Simulation summary

Crystal & Symmetry & Case & Theory & Remark & Result & measured \\
\hline
trigonal Cd₂SeTe & P3m1, no. 156 & +1.5% biaxial strain in the (0001) plane & bond-order (force field) & - & strain energy 3.670 meV per atom; average in-plane stress (tensile positive) 1.232 GPa & - \\
high quartz (O₂Si) & - & -2% biaxial strain in the (11-20) plane & non-SCC DFTB (tight binding) & - & cell volume per atom 13 Å³/atom & unstrained O2Si (P6222): volume 13.23 Å³/atom (diffraction) \\
trigonal Ge₅Si₃ & P3m1, no. 156 & at 2 GPa & LDA+SOC & doubtful: the gap is so narrow that the bands may be crossed or inverted & theoretical lowest direct bandgap 0.163 eV & - \\
YScN2 & P4/mmm & -1.5% uniaxial strain along [100] & DFT-PBEsol & - & strain energy 3.214 meV per atom; uniaxial stress (+ tensile, − compressive) -5.218 GPa & - \\
1T-Se₂Ta & - & - & optB88-vdW & without LO-TO splitting & highest phonon wavenumber at q = 0 (without LO–TO splitting) 257 cm⁻¹ & - \\
hexagonal C₂SiZr & P6₃mc, no. 186 & - & vdW-DF-cx & - & electron effective mass m* 0.46 m_e & - \\
ZrTiSi2 & Cmmm & - & PET-OMAD-S (machine-learned potential) & - & lowest zone-center optical phonon frequency (negative if imaginary) -63.37 cm⁻¹ & - \\
cubic MnTe₂ & Pa3̄, no. 205 & -1.5% biaxial strain in the (110) plane & MACE-MPA-0 (machine-learned potential) & - & cell volume per atom 24 Å³/atom & unstrained MnTe2 (Pa-3): volume 27.89 Å³/atom (diffraction) \\
WMoSe3Te & P3m1 & +1.6% biaxial strain in the (0001) plane & rev-vdW-DF2 & - & lowest zone-center optical phonon frequency (negative if imaginary) 24.40 cm⁻¹ & - \\
cubic Ni₃Pt & Pm3̄m, no. 221 & on the lattice of Ni3Fe & PET-OMat-S (machine-learned potential) & - & compression modulus 315 GPa & - \\
cubic Nb₂Si & Fm3̄m, no. 225 & - & DFT-PBE & - & density 6.402 g/cc; average distance from each atom to its closest neighbor 2.622 Å; a-axis length 6.054 Å; Nb-site bond length averaged over the 3 nearest neighbours 2.622 Å & - \\
orthorhombic C₂CrHo & Cmcm, no. 63 & - & DFT-PBE & - & ΔEf -0.2 eV atom⁻¹ & - \\
trigonal O₂Sn & P3₂21, no. 154 & - & DFT-PBEsol & - & electron effective mass m* 0.31 m_e & O2Sn (P42/mnm): electron mass 0.3 m_e (density-of-states) \\
rhombohedral CoFe₄ & R3̄m, no. 166 & -3.6% biaxial strain in the (0001) plane & PW91 & doubtful & density of states within about 0.2 eV of the Fermi energy 1.503 states/eV per atom & - \\
rhombohedral GeO₆SnZn₂ & R3, no. 146 & +2.4% biaxial strain in the (0001) plane & optB88-vdW & - & strain energy 13.87 meV per atom; average in-plane stress (tensile positive) 8.148 GPa & - \\
FeOCl & P2/c & - & rev-vdW-DF2 & - & a-axis length 3.351 Å; b lattice parameter 7.799 Å; c 4.913 Å; density 3.729 g/cc; average distance from each atom to its closest neighbor 2.054 Å; β angle of the conventional unit cell 131.9 degrees & FeOCl (Pmmn): density 3.606 g/cm³ (single crystal, X-ray density) \\
cubic GePb & F4̄3m, no. 216 & - & DFT (LDA) & - & cell volume per atom 31 Å³/atom & - \\
trigonal S & P3₁21, no. 152 & - & PET-OMat-S (machine-learned potential) & - & cell volume per atom 34 Å³/atom & S (Fddd): volume 25.32 Å³/atom (diffraction) \\
Ta6NbMn6C8 & P6/m & - & DFT-PBE & - & cell volume per atom 11 Å³/atom & - \\
monoclinic Br₄CdHg & C2/m, no. 12 & - & PBE+D3(BJ) & without LO-TO splitting & highest phonon wavenumber at q = 0 (without LO–TO splitting) 151 cm⁻¹ & - \\
calcite (CCaO₃) & - & - & PBE0 & - & theoretical band gap 7.9 eV & - \\
HfZrO4 & Pc & -1.5% biaxial strain in the (001) plane, other dimensions held & DFT-PBEsol & - & average distance from each atom to its closest neighbor 2.047 Å; shortest O nearest-neighbour distance 2.012 Å; first-shell O bond distance (max.) 2.221 Å & - \\
monoclinic GePd₄Si₃ & Pm, no. 6 & - & DFT-PBEsol & - & cell volume per atom 15 Å³/atom & - \\
BiGa₂SbTe₆ & - & sheet, +6% biaxial strain in its plane & DFT (LDA) & - & hole effective mass (harmonic mean over directions) 0.531 m_e & - \\